1. P2S3 (C2/m): r²SCAN+D3(BJ) (remark: doubtful: it includes the strain energy of another functional's geometry) E_f -0.09 eV/atom; vs measured: P2S3 (phase not stated): formation enthalpy = -19.2 kcal/mol (relative to white phosphorus)
2. R8 germanium: LDA mean density of states in a window of roughly ±0.2 eV centred on EF 0.156 states/eV per atom
3. HfN3NbZr (Imm2), +1.5% equibiaxial strain in (100): SevenNet-0 (machine-learned potential) strain energy Es 5.913 meV per atom, average in-plane stress (σxx + σyy)/2 (tensile > 0) 5.355 GPa
4. LaFeAl2O6 (Fm-3m): PET-OMat-S (machine-learned potential) (remark: not the ground state) Hill-averaged shear modulus GH 84.84 GPa, VRH-averaged elastic modulus E 218.8 GPa, elastic constant C11 272.8 GPa, elastic constant C12 123.7 GPa, elastic constant C44 92.52 GPa, νH 0.290
5. MgSn2O5 (Cmcm): r2SCAN ρ 5.450 g/cm^3, average nearest-neighbor distance ⟨dNN⟩ 2.014 Å, lattice parameter a 3.945 Å, lattice parameter b 10.33 Å, unit-cell parameter c 10.21 Å, average of the 6 shortest interatomic distances from the Sn site 2.081 Å
6. O9Pb3SnTi2 (Cmmm): LAK (remark: doubtful) average electron effective mass 3.44 m₀
7. InAlS3 (Cm), -3% uniaxial strain along [010], other dimensions held: B3LYP computed bandgap 1.99 eV
8. ordered Sn0.25Ge0.5Si0.25O2 (C2/m), +0.5% equibiaxial strain in (001): MS2 computed minimum direct band gap 2.102 eV
9. Na2LiSbO4 (P-6m2), -1% biaxial strain in the (0001) plane: MACE-MPA-0 (machine-learned potential) strain energy Es 1.478 meV per atom, average in-plane stress (σxx + σyy)/2 (tensile > 0) -1.814 GPa
10. ordered NiP0.5As0.5 (P-6m2): PBEsol (remark: without LO-TO splitting) highest-frequency Γ mode without LO–TO splitting 313 cm^-1
11. ordered Sn0.0625Si0.4375Ge0.5 (P-4m2), under 2 GPa pressure: GFN1-xTB (tight binding) computed bandgap 0.20 eV
12. Fe2MnNi (P4/mmm): LDA (remark: doubtful) mean density of states in a window of roughly ±0.2 eV centred on EF 1.338 states/eV per atom, ⟨vF⟩ 2.825 10⁵ m/s, degree of spin polarisation around EF -2.32 %, maximum spin magnetic moment on a single atom 1.219 μ_B
13. HfO5W (Pmn21): PET-OMat-S (machine-learned potential) cell volume per atom 14.6 Å³ per atom
14. wurtzite MgS (P63mc): optB88-vdW (remark: without LO-TO splitting) highest-frequency Γ mode without LO–TO splitting 337 cm^-1; vs measured: MgS (Fm-3m): highest zone-centre phonon = 240 cm⁻¹ (infrared spectroscopy)
15. CaCl2H2K2 (P4/mmm): PBE+D3(BJ) lowest q = 0 optical phonon frequency ν_opt (minus sign if imaginary) 51.31 cm^-1
16. FHfN (F-43m): rSCAN lowest q = 0 optical phonon frequency ν_opt (minus sign if imaginary) 256.6 cm^-1